rock-salt CaO [Fm-3m] | DFT (PBE) | Voigt–Reuss–Hill shear modulus 74.30 GPa | E$_{VRH}$ 180.6 GPa | stiffness matrix element C11 202.2 GPa | stiffness matrix element C12 57.63 GPa | stiffness matrix element C44 75.67 GPa | isotropic Poisson ratio (VRH) 0.215 [experiment: shear modulus = 81 GPa (rock salt, 298 K, Hill average of single-crystal constants, ultrasonic pulse), Young's modulus = 200 GPa (ceramic), C11 = 223 GPa (NaCl type, single crystal, 298 K, adiabatic), C12 = 59 GPa (NaCl type, single crystal, 298 K, adiabatic), C44 = 80.6 GPa (cubic), Poisson's ratio = 0.212 (rock salt, 298 K, Hill average of single-crystal constants, ultrasonic pulse)]
Ga$_{2}$AlAs$_{3}$ [I$\bar{4}$m2] | PET-OMAD-S (machine-learned potential) | Voigt–Reuss–Hill shear modulus 36.84 GPa | E$_{VRH}$ 92.91 GPa | isotropic Poisson ratio (VRH) 0.261 | empirically estimated Vickers hardness 5.562 GPa | aggregate compressional wave velocity V$_{P}$ 4.897 km/s | transverse elastic wave velocity in the polycrystal 2.785 km/s
TiZrVC$_{2}$ [R3m] | PET-OMat-S (machine-learned potential) | Voigt–Reuss–Hill shear modulus 66.99 GPa | E$_{VRH}$ 177.1 GPa | stiffness matrix element C11 344.9 GPa | stiffness matrix element C12 88.93 GPa | stiffness matrix element C13 84.89 GPa | stiffness matrix element C33 287.3 GPa
TaNb$_{2}$B$_{6}$ [R$\bar{3}$m] | DFT (PBEsol) | Voigt–Reuss–Hill shear modulus 223.7 GPa | E$_{VRH}$ 540.5 GPa | Γ-point frequency of the computational cell's topmost phonon branch 812.2 cm^-1 | alloy formation enthalpy from the P6/mmm parent compounds TaB$_{2}$ and NbB$_{2}$ -3.574 meV atom⁻¹ | isotropic Poisson ratio (VRH) 0.208 | aggregate compressional wave velocity V$_{P}$ 8.317 km/s
LiPt$_{2}$ [Fd$\bar{3}$m] | DFT (PBEsol) | Voigt–Reuss–Hill shear modulus 80.35 GPa | E$_{VRH}$ 205.6 GPa | stiffness matrix element C11 226.4 GPa | stiffness matrix element C12 119.4 GPa | stiffness matrix element C44 105.5 GPa | isotropic Poisson ratio (VRH) 0.279
marcasite-type RuP2 [Pnnm] | DFT (LDA) | Voigt–Reuss–Hill shear modulus 152.5 GPa | E$_{VRH}$ 370.3 GPa | isotropic Poisson ratio (VRH) 0.214 | aggregate compressional wave velocity V$_{P}$ 8.088 km/s | transverse elastic wave velocity in the polycrystal 4.878 km/s
zinc blende aluminum antimonide | DFT (PBEsol) | Voigt–Reuss–Hill shear modulus 28.78 GPa | E$_{VRH}$ 73.30 GPa | stiffness matrix element C11 80.53 GPa | stiffness matrix element C12 40.60 GPa | stiffness matrix element C44 36.78 GPa | isotropic Poisson ratio (VRH) 0.273 [experiment: shear modulus = 31.1 GPa (zincblende, isotropic polycrystal average), Young's modulus = 83 GPa (polycrystal, 298 K), C11 = 87.69 GPa (zinc blende, 300 K), C12 = 44.3 GPa (cubic ZnS structure), C44 = 41 GPa, Poisson's ratio = 0.33 (zincblende)]
ordered Hg$_{0.5}$Cd$_{0.5}$Te [P$\bar{4}$m2] | DFT (PBEsol) | Voigt–Reuss–Hill shear modulus 13.83 GPa | E$_{VRH}$ 37.35 GPa | stiffness matrix element C11 64.36 GPa | stiffness matrix element C12 24.82 GPa | stiffness matrix element C13 36.10 GPa | stiffness matrix element C33 51.88 GPa
CaCrO$_{4}$ (calcium chromate) [I4$_{1}$/amd] | PET-OMAD-S (machine-learned potential) | Voigt–Reuss–Hill shear modulus 31.31 GPa | E$_{VRH}$ 82.46 GPa | stiffness matrix element C11 138.1 GPa | stiffness matrix element C12 23.93 GPa | stiffness matrix element C13 45.46 GPa | stiffness matrix element C33 181.6 GPa
Pd3Rh [Pm-3m] | PET-OMAD-S (machine-learned potential) | Voigt–Reuss–Hill shear modulus 71.30 GPa | E$_{VRH}$ 192.1 GPa | Γ-point frequency of the computational cell's topmost phonon branch 231.1 cm^-1 | ΔH$_{mix}$ from the Fm$\bar{3}$m end members Pd and Rh 86.00 meV atom⁻¹ | isotropic Poisson ratio (VRH) 0.347 | aggregate compressional wave velocity V$_{P}$ 4.981 km/s
ordered PbTe$_{0.25}$Se$_{0.75}$ [Pm$\bar{3}$m] | GFN1-xTB (tight binding) | Voigt–Reuss–Hill shear modulus 49.24 GPa | E$_{VRH}$ 126.5 GPa | alloy formation enthalpy from the Fm$\bar{3}$m parent compounds PbSe and PbTe 33.24 meV atom⁻¹ | isotropic Poisson ratio (VRH) 0.284 | aggregate compressional wave velocity V$_{P}$ 4.233 km/s | transverse elastic wave velocity in the polycrystal 2.325 km/s
A15 trimolybdenum silicide [Pm$\bar{3}$n] | PET-OMAD-S (machine-learned potential) | Voigt–Reuss–Hill shear modulus 136.8 GPa | E$_{VRH}$ 346.5 GPa | stiffness matrix element C11 486.6 GPa | stiffness matrix element C12 128.4 GPa | stiffness matrix element C44 114.1 GPa | isotropic Poisson ratio (VRH) 0.267 [experiment: Young's modulus = 304.11 GPa, C11 = 505 GPa (single crystal, nanoindentation), C44 = 130 GPa (single crystal, nanoindentation)]
NbP$_{2}$ (niobium diphosphide) [C2/m] | DFT (PBEsol) | Voigt–Reuss–Hill shear modulus 110.0 GPa | E$_{VRH}$ 270.5 GPa | Γ-point frequency of the computational cell's topmost phonon branch 436.8 cm^-1 | isotropic Poisson ratio (VRH) 0.229 | aggregate compressional wave velocity V$_{P}$ 7.551 km/s | transverse elastic wave velocity in the polycrystal 4.475 km/s
GaAl2P2As [I-4m2] | PET-MAD-S 1.6 (machine-learned potential) | Voigt–Reuss–Hill shear modulus 45.46 GPa | E$_{VRH}$ 113.3 GPa | stiffness matrix element C11 143.9 GPa | stiffness matrix element C12 24.92 GPa | stiffness matrix element C13 54.05 GPa | stiffness matrix element C33 115.4 GPa
CdCSe$_{3}$ [R$\bar{3}$c] | SevenNet-l3i5 (machine-learned potential) (remark: doubtful: it relaxed to a cell whose proportions differ from the given one's by over 8%) | Voigt–Reuss–Hill shear modulus 4.87 GPa | E$_{VRH}$ 13.91 GPa | stiffness matrix element C11 49.35 GPa | stiffness matrix element C12 36.65 GPa | stiffness matrix element C13 27.27 GPa | stiffness matrix element C33 32.08 GPa
TiWCuAl [F$\bar{4}$3m] | PET-MAD-S 1.6 (machine-learned potential) | Voigt–Reuss–Hill shear modulus 33.44 GPa | E$_{VRH}$ 93.56 GPa | stiffness matrix element C11 169.5 GPa | stiffness matrix element C12 146.5 GPa | stiffness matrix element C44 65.80 GPa | isotropic Poisson ratio (VRH) 0.399
W$_{2}$CSi [P$\bar{6}$m2] | PET-MAD-S 1.6 (machine-learned potential) | Voigt–Reuss–Hill shear modulus 146.8 GPa | E$_{VRH}$ 374.6 GPa | stiffness matrix element C11 430.6 GPa | stiffness matrix element C12 154.8 GPa | stiffness matrix element C13 224.5 GPa | stiffness matrix element C33 443.9 GPa
ScGaN2 [P3m1], +1.5% biaxial strain in the (0001) plane | DFT (PBEsol) | Voigt–Reuss–Hill shear modulus 56.35 GPa | E$_{VRH}$ 149.6 GPa | stiffness matrix element C11 247.2 GPa | stiffness matrix element C12 115.6 GPa | stiffness matrix element C13 115.6 GPa
ordered In$_{0.25}$Ga$_{0.75}$Sb [P$\bar{4}$m2] | DFT (LDA) | Voigt–Reuss–Hill shear modulus 27.97 GPa | E$_{VRH}$ 71.33 GPa | stiffness matrix element C11 93.51 GPa | stiffness matrix element C12 25.51 GPa | stiffness matrix element C13 39.63 GPa | stiffness matrix element C33 79.35 GPa
B1 strontium sulphide | DFT (PBEsol) | Voigt–Reuss–Hill shear modulus 34.65 GPa | E$_{VRH}$ 85.45 GPa | stiffness matrix element C11 122.9 GPa | stiffness matrix element C12 18.55 GPa | stiffness matrix element C44 26.20 GPa | Γ-point frequency of the computational cell's topmost phonon branch 217.4 cm^-1
HfZr$_{3}$Ni$_{4}$Sn$_{4}$ [P$\bar{4}$3m] | PET-OMAD-S (machine-learned potential) | Voigt–Reuss–Hill shear modulus 70.12 GPa | E$_{VRH}$ 177.4 GPa | Γ-point frequency of the computational cell's topmost phonon branch 234.5 cm^-1 | alloy formation enthalpy from the F$\bar{4}$3m parent compounds HfNiSn and ZrNiSn -0.389 meV atom⁻¹ | isotropic Poisson ratio (VRH) 0.265 | aggregate compressional wave velocity V$_{P}$ 5.034 km/s
CaSi2 [I41/amd] | PET-OMAD-S (machine-learned potential) | Voigt–Reuss–Hill shear modulus 39.81 GPa | E$_{VRH}$ 98.82 GPa | stiffness matrix element C11 104.5 GPa | stiffness matrix element C12 22.77 GPa | stiffness matrix element C13 43.02 GPa | stiffness matrix element C33 172.3 GPa
wurtzite boron nitride | PET-OMAD-S (machine-learned potential) | Voigt–Reuss–Hill shear modulus 359.4 GPa | E$_{VRH}$ 812.1 GPa | stiffness matrix element C11 879.0 GPa | stiffness matrix element C12 162.0 GPa | stiffness matrix element C13 50.46 GPa | stiffness matrix element C33 1007 GPa [experiment: BN (cubic (c-BN), F-43m): shear modulus = 405 GPa; BN (hexagonal, P63/mmc): Young's modulus = 85.495 GPa (ceramic, 298 K, hot-pressed, parallel to pressing)]
In2GaSb3 [I-4m2] | PET-OMAD-S (machine-learned potential) | Voigt–Reuss–Hill shear modulus 22.13 GPa | E$_{VRH}$ 56.93 GPa | stiffness matrix element C11 78.04 GPa | stiffness matrix element C12 21.06 GPa | stiffness matrix element C13 34.81 GPa | stiffness matrix element C33 61.46 GPa
NbCo$_{2}$Al [P4/mmm] | SevenNet-0 (machine-learned potential) | Voigt–Reuss–Hill shear modulus 45.46 GPa | E$_{VRH}$ 127.7 GPa | stiffness matrix element C11 270.4 GPa | stiffness matrix element C12 184.0 GPa | stiffness matrix element C13 196.0 GPa | stiffness matrix element C33 330.7 GPa
ordered Mg$_{0.5}$Zn$_{0.5}$O [P4/mmm], sheared by +3% between the [001] and [100] axes | DFT (PBEsol) | Voigt–Reuss–Hill shear modulus 95.86 GPa | E$_{VRH}$ 242.9 GPa | E$_{strained}$ − E$_{unstrained}$ 2.986 meV atom⁻¹ | τ$_{shear}$ 3.340 GPa | isotropic Poisson ratio (VRH) 0.267
wurtzite CdTe [P63mc], at 1.5 GPa | DFT (PBEsol) | Voigt–Reuss–Hill shear modulus 12.89 GPa | E$_{VRH}$ 35.53 GPa | stiffness matrix element C11 66.36 GPa | stiffness matrix element C12 41.96 GPa | stiffness matrix element C13 35.38 GPa [experiment: CdTe (F-43m) at ambient pressure: shear modulus = 14.2 GPa, Young's modulus = 37.3 GPa]
gray antimony (Sb), at 0.5 gigapascals | DFT (PBEsol) | Voigt–Reuss–Hill shear modulus 29.41 GPa | E$_{VRH}$ 73.13 GPa | stiffness matrix element C11 102.7 GPa | stiffness matrix element C12 30.12 GPa | stiffness matrix element C13 30.73 GPa | stiffness matrix element C33 56.02 GPa [experiment: Sb (R-3m) at ambient pressure: Young's modulus = 77.911 GPa (wire), C11 = 101.3 GPa (single crystal, 295 K), C12 = 34.5 GPa (single crystal, 295 K), C13 = 29.2 GPa (single crystal, 295 K), C33 = 44.5 GPa (single crystal, ultrasonic pulse echo); Sb (trigonal, R-3m) at ambient pressure: shear modulus = 20 GPa]
HAlO$_{2}$ [Pmn2$_{1}$] | DFT (PBEsol) | Voigt–Reuss–Hill shear modulus 151.3 GPa | E$_{VRH}$ 354.1 GPa | isotropic Poisson ratio (VRH) 0.170 | aggregate compressional wave velocity V$_{P}$ 10.34 km/s | transverse elastic wave velocity in the polycrystal 6.518 km/s [experiment: shear modulus = 145.2 GPa (single crystal, Brillouin scattering), longitudinal speed of sound = 10.04 km/s (single crystal, 295 K, Brillouin scattering), transverse speed of sound = 6.41 km/s (single crystal, 295 K, Brillouin scattering)]
WSi$_{3}$C$_{4}$ [P3m1] | PET-OMAD-S (machine-learned potential) | Voigt–Reuss–Hill shear modulus 111.3 GPa | E$_{VRH}$ 285.7 GPa | stiffness matrix element C11 388.6 GPa | stiffness matrix element C12 122.2 GPa | stiffness matrix element C13 122.4 GPa | stiffness matrix element C33 478.6 GPa
diamond-cubic germanium [Fd$\bar{3}$m] | DFT (PBEsol) | Voigt–Reuss–Hill shear modulus 48.07 GPa | E$_{VRH}$ 116.6 GPa | stiffness matrix element C11 114.8 GPa | stiffness matrix element C12 44.01 GPa | stiffness matrix element C44 59.01 GPa | isotropic Poisson ratio (VRH) 0.213 [experiment: shear modulus = 54.5 GPa (isotropic aggregate from single-crystal elastic data), Young's modulus = 128 GPa, C11 = 129 GPa (single crystal, 300 K), C12 = 48.3 GPa (single crystal, 298 K), C44 = 67 GPa (cubic, single crystal, 298 K, adiabatic), Poisson's ratio = 0.28]
InBN$_{2}$ [P$\bar{4}$m2] | PET-OMat-S (machine-learned potential) | Voigt–Reuss–Hill shear modulus 105.3 GPa | E$_{VRH}$ 268.3 GPa | stiffness matrix element C11 348.8 GPa | stiffness matrix element C12 76.20 GPa | stiffness matrix element C13 139.8 GPa | stiffness matrix element C33 387.0 GPa